{"formula": "Ca6 Ge1 N2 Si1", "sg": "Fm-3m", "xc": "r2SCAN meta-GGA", "a-axis length [Å]": 9.574, "crystal density [g cm⁻³]": 2.794, "mean NN distance [Å]": 2.592}
{"formula": "tetragonal ReO2", "xc": "DFT (PBEsol)", "a-axis length [Å]": 4.906, "lattice constant c [Å]": 2.680, "crystal density [g cm⁻³]": 11.23, "mean NN distance [Å]": 1.952, "experimental value": "a = 4.798, c = 2.808 Å (X-ray and neutron powder diffraction); ReO2 (orthorhombic, Pbcn): density 11.4 g/cm³ (high-temperature form)"}